| compound | symmetry | system | functional | calculated bandgap energy [eV] | experimental value |
|---|---|---|---|---|---|
| ZrIrCuIn | F-43m, No. 216 | - | vdW-DF-C09 | 0.0 | - |
| Ca2CrP3 | P-1 | -1% biaxial strain in the (001) plane | r2SCAN+rVV10 | 0.0 | - |
| TlC4O2F2 | P-1, No. 2 | uniaxial strain ε = +0.75% along [010] | B3PW91 | 4.4 | - |
| Ag3Zn2F7 | I4/mmm | - | PBEsol | 0.9 | - |
| Sn4SSeTe2 | Cmmm, No. 65 | - | PBEsol | 0.0 | - |
| GaBN2 | P-4m2 | +2% uniaxial strain along [110] | HSE06 | 4.3 | - |
| ordered Hf0.5Ti1.5N | P4mm, No. 99 | +2.25% strain along [001], no Poisson relaxation | HSE06 | 0.0 | - |
| Rn | Fm-3m, No. 225 | - | HSE06+D3 | 6.1 | - |
| CdHg2ZnTe4 | I-4 | -1.6% biaxial strain in the (001) plane | HSE06 | 0.8 | - |
| PdAgGa2 | P4/mmm | - | HSE03 | 0.0 | - |
| Ag4Sn3Se8 | R-3m, No. 166 | -2.4% equibiaxial strain in (11-20) | PBEsol | 0.0 | - |
| BiTlF6 | Fm-3m | +2.4% uniaxial strain along [001], other dimensions held | HSE06 | 3.4 | - |
| Cu2NiSn | R3m, No. 160 | at 7.5 GPa | HSE06 | 0.0 | - |
| C6H11NO5 | P1, No. 1 | - | HSE06+D3(BJ) | 6.6 | - |
| Cr2Te2ClI | Pmm2, No. 25 | constrained to the Cr2Se2ClI lattice | HSE06 | 0.0 | - |
| TaMoRh8 | Cmmm, No. 65 | +2% equibiaxial strain in (001) | HSE06 | 0.0 | - |
| Bi6Se4S2Te3 | P-1, No. 2 | - | LDA | 0.9 | - |
| α-aluminum fluoride | R-3c, No. 167 | - | GW (G0W0 from PBEsol) | 12.5 | band gap 11.0 eV (approximate value) |
| SrPdIn3Ga | Cm, No. 8 | uniaxial strain ε = -0.5% along [010] | r²SCAN | 0.0 | - |
| Ba2BiTaO6 | C2/m, No. 12 | uniaxial strain ε = -1.5% along [010] | PBE0 | 4.2 | Ba2BiTaO6 (R-3): band gap 3.2 eV (film, 40 nm, optical absorption) |
| NaBaAgGeS4 | I-4, No. 82 | - | SCAN+rVV10 | 1.9 | - |
| In3LaAs2 | P-3m1, No. 164 | - | M06-SX | 0.0 | - |
| Ag2GeO3 (silver metagermanate) | Imm2, No. 44 | - | HSEsol | 1.2 | Ag2GeO3 (phase not stated): band gap 1.8 eV |
| Nb3Ru | Cmcm | +1% biaxial strain in the (001) plane | r²SCAN | 0.0 | - |